First-principles data

## FeAl2O4 in Fd-3m, -1% uniaxial strain along [110]
PBE results
density: 4.191 g/cm³
mean distance to the nearest neighbour: 1.939 Å
shortest distance from Al to its first shell of neighbours: 1.928 Å
longest distance from Al to its first shell of neighbours: 1.943 Å
mean transverse strain: 0.317 %
expt.: unstrained FeAl2O4 (cubic, Fd-3m): density 4.3 g/cm³ (298 K)

## Ti$_4$Al$_2$CN in P$\bar{3}$m1, #164
r²SCAN results
density: 4.180 g/cm³
mean distance to the nearest neighbour: 2.278 Å
lattice constant a: 3.021 Å
lattice constant c: 13.64 Å
mean distance from the Al site to its 12 nearest neighbours: 2.935 Å
expt.: Ti2AlC0.5N0.5 (alloy, 211 MAX phase, P63/mmc): density 4.2 g/cm³

## NaLiS2 in P3m1, P3m1 order with 75% unlike pairs
PBE results
density: 1.968 g/cm³
mean distance to the nearest neighbour: 2.460 Å
lattice constant a: 4.227 Å
lattice constant c: 20.52 Å

## MnFePd$_3$Ni$_3$ intermetallic in P$\bar{4}$m2, #115
PBEsol results
density: 10.04 g/cm³
mean distance to the nearest neighbour: 2.582 Å
lattice constant a: 3.675 Å
lattice constant c: 7.423 Å
mean distance from the Pd site to its 12 nearest neighbours: 2.615 Å

## sodium disilicate (Na$_2$Si$_2$O$_5$) in P4/mmm, #123
PBE results
density: 3.377 g/cm³
mean distance to the nearest neighbour: 1.888 Å
lattice constant a: 3.439 Å
lattice constant c: 7.572 Å
mean distance from the Si site to its 5 nearest neighbours: 1.745 Å
expt.: Na2Si2O5 (phase not stated): density 2.496 g/cm³

## TiGe in F-43m
PBE results
density: 3.998 g/cm³
mean distance to the nearest neighbour: 2.533 Å
lattice constant a: 5.850 Å
mean distance from the Ti site to its 4 nearest neighbours: 2.533 Å
expt.: TiGe (orthorhombic, Pmm2): density 5.86 g/cm³

## boron phosphide (BP) in P6$_3$/mmc, #194
rev-vdW-DF2 results
density: 2.188 g/cm³
mean distance to the nearest neighbour: 1.855 Å
lattice constant a: 3.213 Å
lattice constant c: 7.092 Å
shortest distance from B to another atom: 1.855 Å
expt.: BP (cubic, F-43m): density 2.97 g/cm³

## lanthanum silver copper germanide La$_2$AgCuGe$_4$ in P$\bar{4}$m2, #115
PBE results
density: 6.777 g/cm³
mean distance to the nearest neighbour: 2.832 Å
lattice constant a: 4.202 Å
lattice constant c: 10.27 Å
mean distance from the Ge site to its first shell of neighbours: 2.939 Å

## tantalum niobium selenide TaNbSe$_5$ in Cm, #8
PBE results
density: 4.932 g/cm³
mean distance to the nearest neighbour: 2.403 Å
lattice constant a: 10.17 Å
lattice constant b: 8.625 Å
lattice constant c: 6.731 Å
β of the conventional cell: 130.3 °

## perovskite potassium bismuthate
PBE results
density: 6.274 g/cm³
mean distance to the nearest neighbour: 2.317 Å
lattice constant a: 4.279 Å
mean distance from the Bi site to its 6 nearest neighbours: 2.140 Å
expt.: a = 4.229 Å (cubic perovskite, high-pressure synthesised)

## Nb2WCN2 in Imm2
PBE results
density: 10.46 g/cm³
mean distance to the nearest neighbour: 2.208 Å
lattice constant a: 5.738 Å
lattice constant b: 8.865 Å
lattice constant c: 5.113 Å

## PtMnSb in F-43m
PBEsol results
density: 10.67 g/cm³
mean distance to the nearest neighbour: 2.659 Å
lattice constant a: 6.140 Å
mean distance from the Pt site to its 8 nearest neighbours: 2.659 Å
expt.: density 10.38 g/cm³ (C1b, slowly cooled from 850 C, ordered), a = 6.221 Å (295 K, powder X-ray diffraction)

## AuAsP2S7 in C2
PBEsol results
density: 3.593 g/cm³
mean distance to the nearest neighbour: 2.088 Å
lattice constant a: 7.909 Å
lattice constant b: 11.53 Å
lattice constant c: 5.926 Å
β of the conventional cell: 107.3 °

## Ti$_3$Nb$_3$C$_2$N$_4$ in P3m1, #156
LDA results
density: 6.993 g/cm³
mean distance to the nearest neighbour: 2.125 Å
lattice constant a: 3.036 Å
lattice constant c: 14.95 Å
mean distance from the Nb site to its 6 nearest neighbours: 2.183 Å

## cubic cesium cadmium chloride in Pm$\bar{3}$m, #221
PBEsol results
density: 4.161 g/cm³
mean distance to the nearest neighbour: 2.814 Å
lattice constant a: 5.197 Å
mean distance from the Cd site to its 6 nearest neighbours: 2.598 Å
expt.: a = 5.2 Å (diffraction); CsCdCl3 (P63/mmc): density 3.96 g/cm³ (single crystal, measured density)

## seifertite (SiO2) in Pbcn
PBEsol results
density: 4.306 g/cm³
mean distance to the nearest neighbour: 1.771 Å
lattice constant a: 4.083 Å
lattice constant b: 5.044 Å
lattice constant c: 4.501 Å
mean distance from the Si site to its 6 nearest neighbours: 1.788 Å
expt.: density 4.3 g/cm³ (seifertite), a = 4.099, b = 5.018, c = 4.547 Å (powder, on the paper's own axes)